Calculated properties

Task: estimate the DFT-HSE06 result for tetragonal ScGa(PO4)2 (I-4m2).
Answer: calculated band gap 5.22 eV

Q: What does DFT-HSE06 give for lucabindiite (KAs4O6Cl)?
A: The calculated band gap is 4.67 eV.

Task: estimate the DFT-PBE result for rhombohedral cesium thorium arsenide CsTh3As4 (R-3m).
Answer: calculated band gap 0.00 eV

In experiments on LaOI (P4/nmm), the optical gap is 4.82 eV (powder, diffuse reflectance edge).
Task: estimate the DD-r²SCANH with spin-orbit coupling result for tetragonal lanthanum oxyiodide (LaOI) (P4/nmm).
Answer: calculated band gap 5.17 eV

Q: What does HSE06+D3 give for orthorhombic silicon diarsenide (SiAs2) (Pbam)?
A: The calculated band gap is 1.10 eV.

In experiments on CeO2 (Fm-3m), the band gap is 3.25 eV (fluorite, powder, diffuse reflectance).
Task: estimate the DFT-HSE06 result for cubic ceria.
Answer: calculated band gap 3.52 eV

Task: estimate the DFT-r2SCAN result for tetragonal cesium lead fluoride CsPb2F5 (I4/mcm).
Answer: calculated band gap 4.50 eV

Q: What does HSE06+D3 give for monoclinic scandium oxyfluoride?
A: The calculated band gap is 6.48 eV.

Q: What does DFT-r2SCAN give for trigonal Na2Al2O(BO3)2 (P-31c)?
A: The calculated band gap is 5.03 eV.

Task: estimate the DFT-r2SCAN result for tetragonal CALYO (CaYAlO4) (I4mm).
Answer: calculated band gap 4.09 eV

Task: estimate the DD-r²SCANH with spin-orbit coupling result for trigonal strontium aluminum niobate (Sr2AlNbO6) (P-3m1).
Answer: calculated band gap 5.43 eV

Q: What does DFT-r2SCAN give for cubic perovskite rubidium cadmium fluoride?
A: The calculated band gap is 3.96 eV.

Task: estimate the DFT-r2SCAN result for trigonal ordered Cs0.6Li0.4YO2 (P3m1).
Answer: calculated band gap 2.58 eV

In the lab, SnS2 (P-3m1) shows a band gap of 2.25 eV (2H polytype, hexagonal layered, single crystal, 300 K, FTIR optical absorption).
Q: What does rev-vdW-DF2 give for berndtite (tin disulfide) (P-3m1)?
A: The calculated band gap is 1.17 eV.

Q: What does an optimally tuned hybrid with spin-orbit coupling give for LaPoI (P21/c)?
A: The calculated band gap is 2.08 eV.

Task: estimate the DD-r²SCANH with spin-orbit coupling result for InAlF4 (C2/c).
Answer: calculated band gap 4.10 eV

Q: What does DFT-r2SCAN give for hexagonal uranium cobalt germanide U2Co3Ge (P6_3/mmc)?
A: The calculated band gap is 0.00 eV.

Task: estimate the DFT-HSE06 result for BaSiAs2 (C2/m).
Answer: calculated band gap 1.45 eV

Measurements on In2Ge2O7 (C2/m) find a band gap of 4.43 eV.
Task: estimate the DFT-HSE06 result for thortveitite-type indium germanate (C2/m).
Answer: calculated band gap 3.92 eV

Task: estimate the DFT-HSE06 result for hexagonal NaAs4O6Cl (P6/mmm).
Answer: calculated band gap 4.50 eV

Q: What does DFT-HSE06 give for monoclinic rubidium hydrosulfide (RbHS) (P2_1/m)?
A: The calculated band gap is 4.32 eV.

As measured, RbGeBr3 (perovskite) has a band gap of 2.74 eV.
Task: estimate the DFT-HSE06 result for rhombohedral rubidium germanium bromide (RbGeBr3) (R3m).
Answer: calculated band gap 1.26 eV

Task: estimate the DFT-r2SCAN result for triclinic Na3SnSbO6 (P1).
Answer: calculated band gap 3.27 eV

Task: estimate the DFT-r2SCAN result for monoclinic strontium gallium oxide SrGa4O7 (C2/c).
Answer: calculated band gap 3.21 eV

Q: What does DFT-HSE06 give for orthorhombic TlSbF8 (Cmmm)?
A: The calculated band gap is 5.00 eV.

Task: estimate the r²SCAN+rVV10 result for trigonal Tl3SbO3 (P-3m1).
Answer: calculated band gap 0.51 eV

Q: What does DFT (LDA) give for rhombohedral potassium sodium lanthanum oxide K3Na3La4O9 (R3m)?
A: The calculated band gap is 2.75 eV.

Task: estimate the DFT-HSE06 result for rhombohedral PbMg(CO3)2 (R-3).
Answer: calculated band gap 5.78 eV

Q: What does HSE06+D3 give for monoclinic Nb2TeSe2O12 (C2)?
A: The calculated band gap is 4.18 eV.

Task: estimate the HSE06+D3 result for orthorhombic titanium oxybromide (TiOBr) (Pmmn).
Answer: calculated band gap 2.06 eV

Q: What does an optimally tuned hybrid with spin-orbit coupling give for monoclinic lead magnesium iodide PbMgI4 (C2/m)?
A: The calculated band gap is 3.09 eV.

Task: estimate the DFT-HSE06 result for tetragonal silver copper iodide AgCuI2 (P4/nmm).
Answer: calculated band gap 2.32 eV